First-principles data

| Formula | Symmetry | System | Theory | Remark | Result | expt. |
|---|---|---|---|---|---|---|
| P₂Pd₂Ta | P3̄m1, #164 | - | HSE | doubtful: it includes the strain energy of another functional's geometry | ΔE_f -0.6 eV/atom | - |
| Pt₂S₈Se₂Sn₃ | P3m1, #156 | - | rVV10 | - | mean atomic volume 22 A^3/atom | - |
| HgS₃Zn₂ | Imm2, #44 | - | GGA-PBEsol | - | computed VBM–CBM gap 0.9 eV | - |
| In₂LuS₄ | Imma, #74 | - | r²SCAN | - | mean atomic volume 25 A^3/atom | - |
| AcCuO₆Se | P312, #149 | - | HSE | doubtful: two programs disagree under PBEsol | largest on-site spin moment 1.086 μB | - |
| CdIn2GeO6 | R-3 | - | r²SCAN | - | m_e* 0.20 m_0 | - |
| ordered CdS₀.₇₅Te₀.₂₅ | Pmn2₁, #31 | - | PBEsol+D3(BJ) | - | reciprocal of the direction-averaged inverse hole effective mass 0.307 m_0 | - |
| GaNbO₄ | I4̄, #82 | - | HSE12 | - | computed smallest valence-to-conduction band gap at the same k-point 7.026 eV | - |
| ordered HgSe₀.₅Te₀.₅ | R3m, #160 | +3% isotropic strain within the (112̄0) plane | HISS | - | strain energy E_s 14.88 meV per atom; average in-plane stress (tensile positive) 2.494 GPa | - |
| Al₂GaN₃ | P3̄m1, #164 | - | r²SCAN | - | lattice parameter along the a axis 2.898 Å; lattice parameter c 7.107 Å; ρ_calc 5.322 g cm⁻³; average distance from each atom to its closest neighbor 2.039 Å; shortest N nearest-neighbour distance 2.027 Å; first-shell N bond distance (max.) 2.088 Å | - |
| MnO₄W | P1̄, #2 | lattice parameters set to CuWO₄ values | HSE | without LO-TO splitting | highest optical phonon frequency at Γ 959 cm⁻¹ | unstrained MnO4W (P2/c): highest zone-centre phonon = 885 cm⁻¹ (Raman scattering) |
| AuInSc₂ | P4/mmm, #123 | pressurized to 1 GPa | HSE03 | doubtful: differences from other cells or methods may come from unequal k-meshes, smearings or other settings; without LO-TO splitting | highest optical phonon frequency at Γ 243 cm⁻¹ | - |
| AlCLu₃ | Pm3̄m, #221 | lattice parameters set to Y₃AlC values | GGA-PBEsol | without LO-TO splitting | highest optical phonon frequency at Γ 343 cm⁻¹ | - |
| Cu₃Ni | Pmmm, #47 | - | PET-OMAD-S (machine-learned potential) | - | G_VRH 58.96 GPa; isotropic Young's modulus in the Voigt–Reuss–Hill (VRH) scheme 158.1 GPa; ν (Hill average) 0.341; isotropic aggregate V_P 5.101 km/s; polycrystalline transverse sound velocity 2.505 km/s; Debye temperature derived from elastic moduli 376.4 K | - |
| KCuCl2 | R-3m | +1% biaxial strain in the (0001) plane | r²SCAN | - | strain energy E_s 0.212 meV per atom; average in-plane stress (tensile positive) 0.096 GPa | - |
| Hf₂Sc₉Zr | Immm, #71 | uniaxial strain ε = -2.25% along [010] | HSEsol | - | computed VBM–CBM gap 0.0 eV | - |